{"formula": "Cu7O4(AsO4)2", "sg": "P-1", "xc": "hybrid DFT (HSE06)", "computed min. direct gap [eV]": 2.39}
{"formula": "monoclinic As2Te3", "xc": "hybrid DFT (HSE06)", "computed min. direct gap [eV]": 0.88, "experiment": "band gap = 1.0 eV (298 K)"}
{"formula": "orthorhombic Rb3S2Se", "sg": "No. 55", "xc": "hybrid DFT (HSE06)", "computed min. direct gap [eV]": 2.48, "computed electronic band gap E_g with SOC included [eV]": 2.40}
{"formula": "orthorhombic Bi2O6U", "sg": "No. 71", "xc": "hybrid DFT (HSE06)", "computed min. direct gap [eV]": 2.29}
{"formula": "monoclinic BiO5Y2", "sg": "No. 14", "xc": "r2SCAN+rVV10", "computed min. direct gap [eV]": 1.32}
{"formula": "DyAl2PBr6", "sg": "P2/c", "xc": "r2SCAN+rVV10", "remark": "4f levels left out", "computed min. direct gap [eV]": 2.97}
{"formula": "AlVO(BO3)", "sg": "Pnma", "xc": "r2SCAN+U", "computed min. direct gap [eV]": 1.58}
{"formula": "orthorhombic ClPSi3", "sg": "No. 29", "xc": "hybrid DFT (HSE06)", "computed min. direct gap [eV]": 2.56}
{"formula": "tetragonal IrMgO6Sr2", "sg": "No. 87", "xc": "hybrid DFT (HSE06)", "computed min. direct gap [eV]": 1.77}
{"formula": "β-O3Te", "xc": "DFT (r2SCAN)", "computed min. direct gap [eV]": 1.98}
{"formula": "monoclinic GaGeLiN4Si", "sg": "No. 7", "xc": "r2SCANh", "computed min. direct gap [eV]": 4.79, "mass per unit volume [g/cm3]": 4.67, "ΔE vs. competing phases [meV per atom]": -11}
{"formula": "Zn2Fe2Tc2O9", "sg": "P-3c1", "xc": "DFT (r2SCAN)", "computed min. direct gap [eV]": 1.16}
{"formula": "orthorhombic F5TiTl", "sg": "No. 62", "xc": "hybrid DFT (HSE06)", "computed min. direct gap [eV]": 5.03}
{"formula": "hexagonal Al3Ca2Mg7P9", "sg": "No. 173", "xc": "hybrid DFT (HSE06)", "computed min. direct gap [eV]": 2.02}
{"formula": "2H-BaMnO3", "sg": "No. 194", "xc": "hybrid DFT (HSE06)", "computed min. direct gap [eV]": 3.92, "computed electronic band gap E_g with SOC included [eV]": 3.91}
{"formula": "LaY2GaO6", "sg": "Cc", "xc": "DFT (r2SCAN)", "computed min. direct gap [eV]": 4.47}
{"formula": "BaC2", "sg": "Cmcm", "xc": "DFT (r2SCAN)", "computed min. direct gap [eV]": 2.48}
{"formula": "Ca3Sc2Si3O12", "sg": "Ia-3d", "xc": "hybrid DFT (HSE06)", "computed min. direct gap [eV]": 6.04}
{"formula": "rhombohedral Mn2Sb2Sr3Te2", "sg": "No. 166", "xc": "hybrid DFT (HSE06)", "computed min. direct gap [eV]": 2.09, "computed electronic band gap E_g with SOC included [eV]": 0.95}
{"formula": "double perovskite Ca2O6SbSc", "xc": "hybrid DFT (HSE06)", "computed min. direct gap [eV]": 5.98}
{"formula": "triclinic Na3Nb4O24Sr5V4", "sg": "No. 1", "xc": "DFT (r2SCAN)", "computed min. direct gap [eV]": 0.22, "computed electronic band gap E_g with SOC included [eV]": 0.12}
{"formula": "tetragonal InO4V", "sg": "No. 141", "xc": "hybrid DFT (HSE06)", "computed min. direct gap [eV]": 4.16}
{"formula": "monoclinic Ba2CaMnSe4", "sg": "No. 11", "xc": "DFT (r2SCAN)", "computed min. direct gap [eV]": 1.98}
{"formula": "rhombohedral GeMo2Te5", "sg": "No. 160", "xc": "hybrid DFT (HSE06)", "computed min. direct gap [eV]": 1.22, "computed electronic band gap E_g with SOC included [eV]": 0.00}
{"formula": "monoclinic CO5SbTi", "sg": "No. 14", "xc": "r2SCAN+U+rVV10", "computed min. direct gap [eV]": 2.62}
{"formula": "orthorhombic Cs3FeI5", "sg": "No. 65", "xc": "r2SCAN+U+rVV10", "computed min. direct gap [eV]": 2.60}
{"formula": "SrSc2O4", "sg": "Cmcm", "xc": "hybrid DFT (HSE06)", "computed min. direct gap [eV]": 4.58}
{"formula": "CuGeO3", "sg": "P21/c", "xc": "r2SCAN+U", "computed min. direct gap [eV]": 2.00, "experiment": "CuGeO3 (dehydrated dioptase type, R-3): band gap = 3.47 eV (powder, 300 K, UV-VIS reflectance)"}
{"formula": "orthorhombic HfO6WZn", "sg": "No. 60", "xc": "r2SCANh", "computed min. direct gap [eV]": 4.65, "computed electronic band gap E_g with SOC included [eV]": 4.53, "mass per unit volume [g/cm3]": 8.49, "ΔE vs. competing phases [meV per atom]": 26}
{"formula": "rhombohedral HfSe3Sn", "sg": "No. 148", "xc": "hybrid DFT (HSE06)", "computed min. direct gap [eV]": 1.62, "computed electronic band gap E_g with SOC included [eV]": 0.96}
{"formula": "CoFeO3", "sg": "R3c", "xc": "r2SCANh", "computed min. direct gap [eV]": 2.74, "mass per unit volume [g/cm3]": 5.89}
{"formula": "hexagonal FeH2Mg2O5", "sg": "No. 194", "xc": "hybrid DFT (HSE06)", "computed min. direct gap [eV]": 2.38}